monoclinic Al$_{2}$SeSCl$_{2}$ (Pm, No. 6) (under uniaxial strain of +2.4% in the [010] direction) was studied in GW (G0W0 from HSE06), where its calculated lowest direct bandgap equals 5.891 eV and its median ħω of optical transitions equals 10.11 eV. θ-alumina (C2/m, No. 12) was studied in M06, where its calculated lowest direct bandgap equals 7.885 eV. Experiment gives Al2O3 (R-3c) a band gap of 8.8 eV. ScGeNO2 (I212121) was studied in PBE0, where its calculated lowest direct bandgap equals 4.218 eV. hexagonal La$_{3}$CuPbSe$_{7}$ (P6$_{3}$, No. 173) was studied in r2SCANh, where its calculated lowest direct bandgap equals 1.184 eV. C4H4S2 (P21) was studied in HSE06+D3, where its calculated lowest direct bandgap equals 2.918 eV. C8H8BrNO2 (P21) was studied in HSE06+D3(BJ), where its calculated lowest direct bandgap equals 3.584 eV. orthorhombic PbSnMgTe$_{3}$ (Imm2, No. 44) was studied in r2SCAN meta-GGA, where its calculated lowest direct bandgap equals 1.096 eV. Within r2SCANh, trigonal MgAl$_{2}$SnO$_{6}$ (P$\bar{3}$m1, No. 164) (under an applied pressure of 4.5 GPa) is found to have a calculated lowest direct bandgap of 1.577 eV and a median ħω of optical transitions of 12.26 eV. hexagonal SrHOCl (P6$_{3}$mc, No. 186) (+2.25% equibiaxial strain in (11$\bar{2}$0), other strain components zero) was studied in sX-LDA, where its calculated lowest direct bandgap equals 5.803 eV. monoclinic HfZrMo$_{4}$O$_{16}$ (C2/m, No. 12) (under uniaxial strain of +1% in the [100] direction) was studied in HSE06 hybrid DFT, where its calculated lowest direct bandgap equals 4.276 eV. Within HSE06 hybrid DFT, tetragonal SrZnBiF (P4/nmm, No. 129) (+1.5% equibiaxial strain in (001), other strain components zero) is found to have a calculated lowest direct bandgap of 0.374 eV, a strain energy of 3.723 meV atom⁻¹ and an average in-plane normal stress (+ tensile, − compressive) of 1.720 GPa. Within WC, NbFeSb (P63mc) (on the lattice of HfFeSb) is found to have a calculated lowest direct bandgap of 0.187 eV. Within HSE06+D3, rhombohedral carbon diselenide (R$\bar{3}$c, No. 167) (under an applied pressure of 1 GPa) is found to have a calculated lowest direct bandgap of 2.978 eV and a median ħω of optical transitions of 4.409 eV. Within HSE06 hybrid DFT, monoclinic ordered Ga$_{0.25}$Sc$_{0.75}$N (C2/m, No. 12) is found to have a calculated lowest direct bandgap of 2.377 eV. Within HSE06 hybrid DFT, rhombohedral Mg$_{3}$SnSe$_{2}$Te$_{2}$ (R3m, No. 160) (+2.4% equibiaxial strain in (11$\bar{2}$0), other strain components zero) is found to have a calculated lowest direct bandgap of 1.687 eV. rhombohedral Ba$_{2}$SrV$_{2}$O$_{8}$ (R$\bar{3}$m, No. 166) was studied in GW (G0W0 from r2SCAN), where its calculated lowest direct bandgap equals 6.498 eV.